Formula  Symmetry  System  Functional  Remark  Result  measured
trigonal Ga2SbAs  #156  ordering with P3m1 symmetry, 25% of pairs unlike  DFT-PBEsol  -  V/N 25.6 Å^3/atom  -
vacancy-ordered double perovskite cesium zirconium iodide  -  +1.6% (001) biaxial strain, out-of-plane dimension fixed  DFT-PBEsol  -  strain energy per atom 1.492 meV atom⁻¹; mean biaxial stress (tension positive) 0.346 GPa  -
ZrS2 (zirconium(IV) sulfide)  -  2D sheet, +0.75% in-plane biaxial strain  DFT-r2SCAN  -  strain energy per atom 1.231 meV atom⁻¹; mean in-plane stress (σ_xx + σ_yy)/2 (negative in compression) 0.713 N/m  -
tetragonal Rb2CdF2Cl2  #123  -  PET-MAD-S 1.6+D3(BJ) (machine-learned potential)  -  formation enthalpy -2.39 eV/atom  -
trigonal Hf2TaS3Se3  #156  -  PBE+rVV10L  -  DOS within ~0.2 eV of E_F 0.293 states/eV per atom  -
monoclinic tantalum niobium oxide TaNbO5  #6  -  optB88-vdW  doubtful  CBM effective mass 0.68 mₑ  -
SnGeO4  Cmmm  -  DFT-PBEsol  -  formation enthalpy -1.73 eV/atom  -
MgGeNP  P3m1  -1% uniaxial strain along [11-20]  LAK  -  m_h* (harmonic average over directions) 0.388 mₑ  -
fluorite zirconium dioxide  -  -  DFT-PBE  -  V/N 11.1 Å^3/atom  volume = 10.99 Å³/atom (diffraction)
monoclinic Sn2Ge3Te5  #12  sheared by +3.6% between the [100] and [010] axes  DFT-PBE  doubtful: the gap is so narrow that the bands may be crossed or inverted  calculated bandgap energy 0.04 eV  -
monoclinic scandium gallium aluminum selenide Sc2GaAlSe6  #8  -  SevenNet-l3i5+D3(BJ) (machine-learned potential)  -  G_VRH 19.71 GPa; VRH Young's modulus 52.48 GPa; Poisson's ratio ν_H in the Hill approximation 0.331; polycrystalline P-wave velocity 4.018 km s⁻¹; aggregate shear-wave velocity V_S 2.020 km s⁻¹; Θ_D (elastic) 238.2 K  -
AuIn4  Ccce  -  DFT-PBEsol  -  DOS within ~0.2 eV of E_F 0.377 states/eV per atom  -